## tetragonal AgCuP<sub>2</sub>N<sub>4</sub> in I-4, (1,1) superlattice
LDA results
remark: doubtful
hole mass (harmonic mean over directions): 2.320 m_e

## cubic Ti<sub>2</sub>FeRh intermetallic in Fm-3m
r2SCAN results
remark: doubtful: it includes the strain energy of another functional's geometry
formation energy: -0.51 eV per atom

## trigonal tin lead telluride SnPbTe<sub>2</sub> in P-3m1, (3,3) superlattice
r2SCAN results
density of states within about 0.4 eV of the Fermi level: 0.144 states/eV per atom

## rhombohedral Nb<sub>2</sub>GaC (niobium gallium carbide) in R3m
vdW-DF3-opt1 results
remark: doubtful: it includes the strain energy of another functional's geometry
formation energy: -0.60 eV per atom

## monoclinic Mn<sub>4</sub>Sc<sub>4</sub>Si<sub>3</sub>Ge in Pm
HSEsol results
net magnetic moment: 1.25 μB per atom

## trigonal SnTeSe in P-3m1, (4,4) superlattice
rev-vdW-DF2 results
density: 6.460 g/cm³
mean distance to the nearest neighbour: 2.912 Å
lattice constant a: 4.113 Å
lattice constant c: 22.83 Å
mean distance from Se to its 3 nearest neighbours: 2.831 Å
mean distance from Te to its 3 nearest neighbours: 3.027 Å

## orthorhombic HfScRu intermetallic in Pmma, (2,2) superlattice
r2SCAN results
formation energy: -0.51 eV per atom

## cubic barium zirconate in Pm-3m
LDA results
theoretical band gap: 3.11 eV
experimental value: band gap = 5.3 eV (cubic perovskite)

## tetragonal CuAl<sub>2</sub>Ru<sub>2</sub> intermetallic in P4/m, (1,1) superlattice
r2SCAN results
density of states within about 0.4 eV of the Fermi level: 0.599 states/eV per atom

## monoclinic MoWPt<sub>4</sub>Pd<sub>4</sub> intermetallic in P2<sub>1</sub>/m, (2,2) superlattice
PBEsol results
formation energy: -0.24 eV per atom

## orthorhombic Ti<sub>6</sub>NbMoCu<sub>4</sub> intermetallic in Pmmm, (1,1) superlattice
PET-OMat-S (machine-learned potential) results
formation energy: -0.06 eV per atom

## tetragonal Al<sub>2</sub>In<sub>2</sub>PNSb<sub>2</sub> in P-4m2, (2,2) superlattice
PBEsol results
theoretical band gap: 0.00 eV

## rhombohedral MnAsTe<sub>2</sub> in R-3m, (1,1) superlattice
PBEsol+DMFT results
largest lasting moment of a d shell in the paramagnet: 3.813 μB
largest instantaneous moment of a d shell: 3.896 μB

## CoNi3S4 in P-43m
PET-OMat-S (machine-learned potential) results
bulk modulus: 42 GPa

## monoclinic VZn<sub>2</sub>Se<sub>2</sub>S<sub>2</sub> in C2, (1,1) superlattice
SevenNet-l3i5 (machine-learned potential) results
volume: 23.2 Å³ per atom

## orthorhombic W<sub>2</sub>B (ditungsten boride) in Pbcn
HSE06 results
density of states within about 0.4 eV of the Fermi level: 0.323 states/eV per atom

## InCo<sub>2</sub>Cr Heusler alloy
BEEF-vdW results
theoretical band gap: 0.00 eV

## orthorhombic niobium silicide Nb<sub>3</sub>Si in Pmmn
MS-PBEl results
reflectance at 589 nm: 60.83 %
refractive index at 589 nm: 3.625
extinction coefficient at 589 nm: 3.954
refractive index at 193 nm: 1.543
extinction coefficient at 193 nm: 2.634

## HfVSe2S2 in P-3m1, 2 + 2 superlattice
rMS-RPBEl results
density of states within about 0.4 eV of the Fermi level: 0.451 states/eV per atom
spin polarisation near the Fermi level: 74.49 %
largest spin moment on one atom: 1.415 μB

## orthorhombic MoP (molybdenum phosphide) in Pnma
r2SCAN results
volume: 14.5 Å³ per atom
experimental value: MoP (P-6m2): volume = 14.35 Å³/atom (diffraction)

## monoclinic V<sub>4</sub>Hf<sub>2</sub>AsP in C2/m, (2,2) superlattice
PET-MAD-S 1.6 (machine-learned potential) results
shear modulus (Hill average): 78.63 GPa
Young's modulus (Hill average): 202.7 GPa
Poisson's ratio (Hill average): 0.289
longitudinal speed of sound in a polycrystal: 5.409 km/s
transverse speed of sound in a polycrystal: 2.947 km/s
elastic Debye temperature: 394.4 K

## rhombohedral potassium gadolinium selenide KGdSe<sub>2</sub> in R-3m
r2SCAN results
theoretical band gap: 1.99 eV

## tetragonal SnCu<sub>2</sub>Hf<sub>2</sub>SiP<sub>2</sub> in P-4m2
HISS+SOC results
theoretical band gap: 0.00 eV

## tetragonal Zn<sub>3</sub>Co intermetallic in I4/mmm
PBEsol results
volume: 12.3 Å³ per atom